Calculated properties

ZnTe (F-43m), +0.75% biaxial strain in the (001) plane by GW (G₀W₀@PBE) => calculated Eg^dir 2.189 eV [experiment: unstrained ZnTe (cubic, F-43m): band gap 2.26 eV (300 K)]
BiIn (Immm), +0.5% strain applied along the [100] axis by PBEsol (remark: doubtful) => E(ε) − E(0) 0.240 meV/atom
Sb2S3, sheet by PBEsol => EA 4.25 eV
Li3Nb2O9Ta (Cm) by MACE-MPA-0+D3(BJ) (machine-learned potential) => bulk modulus K 141 GPa
Mo2SeTe3, sheet by r2SCAN (remark: doubtful) => EA 4.05 eV
As2Nb (C2/m), relaxed from C2 by PBE (remark: doubtful: it includes the strain energy of another functional's geometry) => energy per atom referenced to the C2/m structure 0.11 meV/atom
HfN4Ti2Zr (Cmmm), (001) in-plane biaxial strain of +4.5% by r2SCAN => volume 11.5 Å³/atom
MoO6W (P4/mmm), at 10 GPa by PBE => volume 13.5 Å³/atom
Mo3Te8W (Pmm2), +2% strain applied along the [001] axis by rev-vdW-DF2 => calculated band gap 0.68 eV
ilmenite-type LiO3Ta by PBE => effective mass of electrons 2.94 m_e
PbSSnTe (Pmmn) by PET-OMat-S (machine-learned potential) => formation energy from the elements -0.40 eV atom⁻¹
Ba2Zn3As2O2 (I4/mmm) by PBEsol => formation energy from the elements -1.32 eV atom⁻¹
BiMn (P6_3/mmc) by PBEsol => density of states within about 0.2 eV of the Fermi energy 0.484 states/eV per atom, ⟨vF⟩ 5.711 10⁵ m/s, spin polarization ratio near the Fermi energy 5.17 %, maximum spin magnetic moment on a single atom 3.398 Bohr magnetons [experiment: ordered moment 4.18 μB (for Mn, 10 K, neutron powder diffraction)]
MgMnSSe (Pmm2) by WC (remark: not the ground state) => total magnetic moment per atom 1.25 μB/atom
L10 FePd (P4/mmm), at 1.5 GPa by PBEsol => density of states within about 0.2 eV of the Fermi energy 0.624 states/eV per atom, ⟨vF⟩ 4.985 10⁵ m/s, spin polarization ratio near the Fermi energy -56.58 %, maximum spin magnetic moment on a single atom 2.899 Bohr magnetons, H − H(CsCl-type) -145.7 meV/atom [experiment: FePd (P4/mmm) at ambient pressure: ordered moment 3.01 μB (for Fe, extrapolated from room temperature to 0 K, by neutron diffraction)]
PtCo3SnS2 (R-3m) by RPBE => total magnetic moment per atom 0.41 μB/atom
Cd5Se2Te3 (R3m), +1.12% shear strain between [1-100] and [11-20] by bond-order (force field) => E(ε) − E(0) 0.229 meV/atom, tangential stress 0.220 GPa
LiAgF4 (P21/c), +4.5% uniaxial strain along [100] by PET-MAD-S 1.6+D3(BJ) (machine-learned potential) => volume 12.8 Å³/atom
BiMn2VO7 (Cm), -2% biaxial strain in the (001) plane by PBE => total magnetic moment per atom 0.73 μB/atom
3R-MoS2 (R3m), at 4 GPa by HSE06@PBE => calculated band gap 0.97 eV
GeSiSn2 (P-4m2), at 1.5 GPa by r²SCAN+SOC => calculated Eg^dir 0.344 eV
GaInSe2 (P-3m1) by PET-OMAD-S+D3(BJ) (machine-learned potential) => minimum optical phonon frequency ω_min at the Γ point (imaginary modes negative) 21.73 cm-1
Co5Fe6V (Cmmm), shear strain of +4.5% between the [100] and [010] directions by WC (remark: doubtful) => density of states within about 0.4 eV of the Fermi energy 0.774 states/eV per atom, spin polarization ratio near the Fermi energy -44.31 %, maximum spin magnetic moment on a single atom 2.789 Bohr magnetons
B2InN2P (Cm) by r2SCAN => calculated Eg^dir 1.130 eV
ZrCl4 (P2/c), at 8 GPa by GLLB-SC (remark: doubtful) => harmonic mean of the directional hole effective masses 1.236 m_e
Al2Cr2O7Rb2 (P-3m1) by r2SCAN => maximum spin magnetic moment on a single atom 2.790 Bohr magnetons
C2MoSi (P3m1), (0001) in-plane biaxial strain of +0.8% by PBE (remark: without LO-TO splitting) => highest Γ-point phonon frequency 740 cm-1
O4STa2 (C2/m), at 1.5 GPa by PBEsol => a-axis lattice constant 8.368 Å, unit cell dimension b 7.323 Å, unit-cell parameter c 5.903 Å, density ρ 5.293 g/cm^3, mean NN distance 1.957 Å, shortest O–neighbor distance in the first coordination shell 1.862 Å
LuMo6S8 (R-3) by SevenNet-l3i5 (machine-learned potential) => formation energy from the elements -0.91 eV atom⁻¹
C2TiV (P4/mmm) by GFN1-xTB (tight binding) => volume 9.0 Å³/atom
delafossite CuN2Ta, (10-10) in-plane biaxial strain of +0.8% by r2SCAN (remark: doubtful) => effective mass of electrons 0.36 m_e
N2TaV (P-6) by PET-OMAD-S (machine-learned potential) => volume 10.3 Å³/atom